First-principles data

Calculations on Ta₂CN [No. 156] (biaxial ε∥ = -3%, (0001) plane) with r²SCAN+D3(BJ)-ATM yield a DOS within ~0.2 eV of EF of 0.502 states/eV per atom, a mean magnitude of the group velocity on the Fermi surface of 3.995 10⁵ m/s, a strain energy of 24.18 meV atom⁻¹ and an average in-plane normal stress (+ tensile, − compressive) of -10.17 GPa.

Calculations on Ti₂SiGe [No. 47] (biaxial ε∥ = +3%, (001) plane) with PBE+SOC yield a DOS within ~0.2 eV of EF of 0.582 states/eV per atom.

With DFT (PBE), we obtain for SrCuO₂ [No. 123] (fixed CaCuO₂ cell) a DOS within ~0.2 eV of EF of 0.179 states/eV per atom and a mean magnitude of the group velocity on the Fermi surface of 6.667 10⁵ m/s.

Calculations on Ni₃InBi [No. 187] with DFT-LDA yield a DOS within ~0.2 eV of EF of 0.672 states/eV per atom.

With DFT (PBEsol), we obtain for B2 TiPt [No. 221] (P = 6 GPa) a DOS within ~0.2 eV of EF of 1.359 states/eV per atom and a mean magnitude of the group velocity on the Fermi surface of 4.085 10⁵ m/s.

With DFT (PBEsol), we obtain for Ti₂W₂VN₅ [No. 107] (fixed Ti₂Nb₂VN₅ cell) a DOS within ~0.2 eV of EF of 0.508 states/eV per atom.

With DFT-LDA, we obtain for RuIrGeSi [No. 99] (biaxial ε∥ = -0.5%, (001) plane) a DOS within ~0.2 eV of EF of 0.445 states/eV per atom and a mean magnitude of the group velocity on the Fermi surface of 5.308 10⁵ m/s.

With DFT (PBEsol), we obtain for Th2PtAu3 [P-6m2] a DOS within ~0.2 eV of EF of 0.743 states/eV per atom.

With DFT (PBEsol), we obtain for bcc In a DOS within ~0.2 eV of EF of 0.450 states/eV per atom, a mean magnitude of the group velocity on the Fermi surface of 15.40 10⁵ m/s, an elastic stiffness c11 of 42.49 GPa, an elastic stiffness c12 of 45.37 GPa and an elastic stiffness c44 of 12.17 GPa.

With rev-vdW-DF2, we obtain for ZrCl₃ [No. 193] (biaxial ε∥ = -1.2%, (101̄0) plane) (remark: doubtful: the average over energy may be far from the value at the Fermi level itself, and can even change the other way) a DOS within ~0.2 eV of EF of 0.377 states/eV per atom.

With DFT (PBE), we obtain for HfNbN₂ [No. 123] a DOS within ~0.2 eV of EF of 0.441 states/eV per atom, an arithmetic mean of the Voigt and Reuss shear moduli of 143.5 GPa, a polycrystalline Young's modulus (Hill) of 369.1 GPa, an elastic stiffness c11 of 466.6 GPa, an elastic stiffness c12 of 277.1 GPa and an elastic stiffness c13 of 125.3 GPa.

With DFT (PBEsol), we obtain for TiHfRu₂N₂ [No. 99] a DOS within ~0.2 eV of EF of 1.183 states/eV per atom.

With DFT-LDA, we obtain for rocksalt TiN [No. 225] a DOS within ~0.2 eV of EF of 0.422 states/eV per atom and a mean magnitude of the group velocity on the Fermi surface of 7.051 10⁵ m/s.

Calculations on CuGaSn₂O₆ [No. 25] (fixed CuInSn₂O₆ cell) with r2SCAN meta-GGA yield a DOS within ~0.2 eV of EF of 0.231 states/eV per atom, a spin polarisation of the electronic states near the Fermi level of -81.08 % and a largest single-site spin moment (m_max) of 0.266 Bohr magnetons.

With DFT (PBE), we obtain for ZnIn [C2/m] a DOS within ~0.2 eV of EF of 0.365 states/eV per atom, a direction-averaged ωp of 9.802 eV and an orientationally averaged ρλ figure of merit of 7.546 10⁻¹⁶ Ω m².

Calculations on SnCuPF [P4/mmm] with DFT (PBE) yield a DOS within ~0.2 eV of EF of 0.154 states/eV per atom, a mean magnitude of the group velocity on the Fermi surface of 11.51 10⁵ m/s, an arithmetic mean of the Voigt and Reuss shear moduli of 34.08 GPa, a polycrystalline Young's modulus (Hill) of 87.28 GPa, an elastic stiffness c11 of 87.46 GPa and an elastic stiffness c12 of 33.75 GPa.

With LAK, we obtain for In₂AlNSb₂ [No. 119] (biaxial ε∥ = -3%, (001) plane) (remark: doubtful) a DOS within ~0.2 eV of EF of 0.278 states/eV per atom and a strain energy of 13.59 meV atom⁻¹.

With LAK, we obtain for Mo4Re [C2/m] a DOS within ~0.2 eV of EF of 0.710 states/eV per atom.

With DFT (PBE), we obtain for ZrNbMn [No. 74] (+1.6% [001] uniaxial strain, lateral dimensions fixed) a DOS within ~0.2 eV of EF of 0.898 states/eV per atom, a spin polarisation of the electronic states near the Fermi level of 15.38 %, a largest single-site spin moment (m_max) of 0.686 Bohr magnetons, a strain energy of 2.605 meV atom⁻¹ and a stress along the uniaxial loading direction (positive for tension) of 3.129 GPa.

With DFT (PBEsol), we obtain for rocksalt TaC a DOS within ~0.2 eV of EF of 0.311 states/eV per atom, a mean magnitude of the group velocity on the Fermi surface of 9.661 10⁵ m/s, an arithmetic mean of the Voigt and Reuss shear moduli of 230.9 GPa, a polycrystalline Young's modulus (Hill) of 566.9 GPa, an elastic stiffness c11 of 780.8 GPa and an elastic stiffness c12 of 129.8 GPa. Experiment gives TaC (Fm-3m) a shear modulus of 216 GPa (room-temperature experiment of Brown et al. 1966), a Young's modulus of 579 GPa, a C11 of 550 GPa (B1, single crystal, neutron data) and a C12 of 150 GPa (B1, single crystal, neutron data).

With RPBE, we obtain for NbW [No. 166] a DOS within ~0.2 eV of EF of 1.141 states/eV per atom.

Calculations on a two-dimensional crystal of MoReSe₄ (+1% in-plane biaxial strain) with DFT-LDA yield a DOS within ~0.2 eV of EF of 0.442 states/eV per atom, a strain energy of 1.971 meV atom⁻¹ and an avg. in-plane σ2D (tension > 0) of 1.177 N/m.

With DFT (PBE), we obtain for In₃N₂As [No. 44] (biaxial ε∥ = +2%, (001) plane) a DOS within ~0.2 eV of EF of 0.070 states/eV per atom.

With r2SCAN meta-GGA, we obtain for Hf3TiAl2C2 [P3m1] (-1.5% biaxial strain in the (10-10) plane) a DOS within ~0.2 eV of EF of 0.299 states/eV per atom and an average in-plane normal stress (+ tensile, − compressive) of -5.342 GPa.